BLYP predicts that a neutral Cu interstitial in SnC (R3m) (32-atom cell) has a mean density of states in a window of roughly ±0.4 eV centred on EF of 0.127 states/eV per atom.

GGA-PBE gives Nd1 O1 (001) (Fm-3m) (d_slab = 5.0 Å) a work function Φ of 2.42 eV.

r²SCAN gives substitutional Zr on the Ti site (Zr_Ti) in cubic Laves phase TiCo2 (12.5% Zr substitution) a unit cell dimension a of 6.613 Å, a mean dopant–neighbour distance over the 16 closest atoms of 2.816 Å and a relative variation of the volume per atom of 1.598 %.

PBE0 predicts that a neutral Ga vacancy (V_Ga) in ordered In0.5Ga0.5N (I-42d) (32-atom host supercell) has a calculated widest gap in the density of states around EF of 0.818 eV, a calculated E_LUMO − E_HOMO of 0.818 eV, a total magnetic moment per cell of 3 μ_B and a largest on-site spin moment of 0.503 μ_B. Experiment gives In0.5Ga0.5N (alloy, wurtzite, P63mc) a band gap of 1.75 eV (film, 295 K, optical absorption).

r²SCAN gives the (11-20) surface of Ge3C (R3m) (3.6 Å film) an EA of 4.19 eV.

revPBE predicts that the (0001) surface of AuAg2 (P-3m1) (7.2 Å film) (remark: doubtful) has a mean density of states in a window of roughly ±0.2 eV centred on EF of 0.317 states/eV per atom.

PBE+D3(BJ) predicts that Ga6 S2 Se3 Te1 (Cm) has a conduction-band effective mass of 0.14 m_0.

PET-OMat-S (machine-learned potential) gives substitutional S on the N site (S_N) (next to 4 Hf and 2 Zr) in C2 Hf3 N2 Zr3 (P1) (substituted fraction x = 1/6) a substitutional energy of 1.44 eV.

GGA-PBEsol gives the (110) surface of zinc-blende GaAs (F-43m) (22.0 Å film) an E_surf of 0.69 J m-2. Measurements on it find a surface energy of 0.86 J/m² (zinc-blende, (110) face).

GGA-PBEsol gives a neutral P-on-Ga antisite defect (P_Ga) (site 2 of 6) in As2 Ga3 P1 (P3m1) (36-atom host supercell) a calculated E_LUMO − E_HOMO of 0.156 eV.

r²SCAN predicts that neutral Li at an interstitial site (Li_i) in Nb1 O4 Y1 (P21) (24 atoms per supercell, pure elements as reference) has a formation enthalpy of -0.24 eV.

r²SCAN predicts that the (010) surface of Pd7Ga3 (C2/m) (8.2 Å film) has a mean density of states in a window of roughly ±0.2 eV centred on EF of 0.400 states/eV per atom.

MACE-MPA-0 (machine-learned potential) gives a neutral P vacancy (V_P) in ordered AlP0.5As0.5 (R3m) (-1% equibiaxial strain in (0001) ∥ cubic {111}, supercell size: 28 atoms, pure elemental reservoirs) a formation enthalpy of 3.57 eV.

optB88-vdW gives a neutral In-on-Ta antisite defect (In_Ta) in In1 Sn1 Ta6 (Pm-3) (32 atoms per supercell, pure elements as reference) (remark: doubtful: it includes the strain energy of another functional's geometry) a formation enthalpy of 0.39 eV.

GGA-PBE predicts that ordered Sn0.125Ge0.75Si0.125 (P3m1) has a unit cell dimension a of 4.125 Å and a cell parameter along the c axis of 13.53 Å.

AM05 predicts that N1 Nb1 Ta1 (11-20) (P3m1) (d_slab = 6.2 Å) has a mean density of states in a window of roughly ±0.2 eV centred on EF of 0.756 states/eV per atom.